We ran DFT (PBEsol) on Rb4AlGa3Si2Ge2 [Imm2] (+0.8% uniaxial strain along [001]) and found that its ΔE vs. the undeformed cell is 0.536 meV atom⁻¹ and its σ_uniaxial (tensile > 0) is 0.732 GPa.
We ran PET-OMat-S (machine-learned potential) on Pb4S6SeTe [R3m, #160] and found that its mean atomic volume is 31.7 Å^3/atom.
When Sb3Se2 [R-3m, #166] (biaxially strained by -3.6% in the (0001) plane) is calculated with r2SCAN+SOC, the mean atomic volume is 27.9 Å^3/atom.
We ran SevenNet-l3i5 (machine-learned potential) on KCaAs [P4/nmm, #129] and found that its bulk modulus B0 is 20 GPa.
We ran r2SCAN meta-GGA on NiCu5Sn2 [Amm2, #38] and found that its dimensionless electron–phonon coupling λel-ph is 0.329 and its mean free path le of conduction electrons at room temperature is 10.37 nm.
We ran r2SCAN+D3(BJ) on Ag2Bi2O2SSe [P4mm] and found that its mean atomic volume is 18.1 Å^3/atom.
When Hf2Ge [I4/mcm, #140] is calculated with r2SCAN+SOC, the mean atomic volume is 19.2 Å^3/atom.
We ran DD-PBE0 on lithium hexafluoroarsenate [Fm-3m, #225] and found that its calculated band gap Eg is 12.98 eV.
We ran r2SCAN meta-GGA on NbMoNiAl [F-43m, #216] and found that its mean atomic volume is 14.7 Å^3/atom.
When Ti2BiSbAs2 [Cm, #8] is calculated with BEEF-vdW, the mean density of states in a window of roughly ±0.4 eV centred on EF is 0.419 states/eV per atom and the formation energy referenced to the Fmm2 phases of Ti2BiSb3 and Ti2BiAs3 is 7.645 meV atom⁻¹.
When barium zirconate [R-3, #148] is calculated with r2SCAN+D3(BJ)-ATM, the static εr is 14.8. When BaZrO3 (perovskite, Pm-3m) is measured, the static permittivity is 40 (ceramic).
When YZrN2 [R-3m, #166] is calculated with optB86b-vdW, the mean atomic volume is 13.0 Å^3/atom.
When YScAu2Ge2 [P3m1, #156] is calculated with DFT (PBEsol) (remark: without LO-TO splitting), the highest-frequency Γ mode without LO–TO splitting is 234 1/cm.
We ran PET-MAD-S 1.6 (machine-learned potential) on RbPbSbBr4Cl2 [C2, #5] and found that its ΔHf is -1.30 eV atom⁻¹.
When CoPt2NiSi2 [R3m, #160] (biaxially strained by -0.75% in the (0001) plane) is calculated with HSE06 hybrid DFT, the calculated band gap Eg is 0.00 eV.
When Mg3Zn4O7 [R3m, #160] (biaxially strained by +3% in the (0001) plane) is calculated with HISS, the calculated minimum direct energy gap is 3.806 eV.
When ZrSnTi2Te8 [C2/m, #12] is calculated with rVV10 (remark: doubtful: the cell and its end members may not have kept one structure), the formation energy referenced to the P2/m phases of ZrTiTe4 and SnTiTe4 is 21.13 meV atom⁻¹.
We ran DFT (PBEsol) on LiCdInSe3 [Cm, #8] (biaxially strained by +1.2% in the (001) plane) and found that its lowest zone-center optical phonon frequency (negative if imaginary) is 45.69 1/cm.
When Ca2VO3 [Immm, #71] (+0.8% uniaxial deformation along [010]) is calculated with HISS, the mean atomic volume is 12.4 Å^3/atom.
When TaTi3C2 [P-3m1, #164] is calculated with MACE-MPA-0 (machine-learned potential), the elastic stiffness c44 is 27.66 GPa, the highest Γ-point phonon frequency of the simulation cell is 620.1 1/cm, the formation energy referenced to the P-3m1 phases of Ti2C and Ta2C is -9.448 meV atom⁻¹, the Poisson's ratio νH in the Hill approximation is 0.336, the aggregate compressional wave velocity VP is 5.841 km s⁻¹ and the transverse sound velocity vt of the polycrystalline aggregate is 2.906 km s⁻¹.
We ran r2SCAN meta-GGA on Pt2SnSiS2 [P2_1, #4] and found that its electron band mass is 0.24 m_e.
We ran HSE06 hybrid DFT on MoCr7 [I4/mmm, #139] (biaxially strained by -2% in the (001) plane) (remark: without LO-TO splitting) and found that its highest-frequency Γ mode without LO–TO splitting is 358 1/cm.
We ran r2SCAN meta-GGA on Al4BAs3Bi2 [R3m, #160] (keeping the Al4BAs3Sb2 lattice) and found that its mean density of states in a window of roughly ±0.2 eV centred on EF is 0.059 states/eV per atom.
When 10H-zinc sulfide is calculated with r2SCAN+D3(BJ)-ATM, the static εr is 8.4. Experiment gives ZnS (F-43m) a static permittivity of 8.9 (300 K, oscillator fit to infrared reflectivity).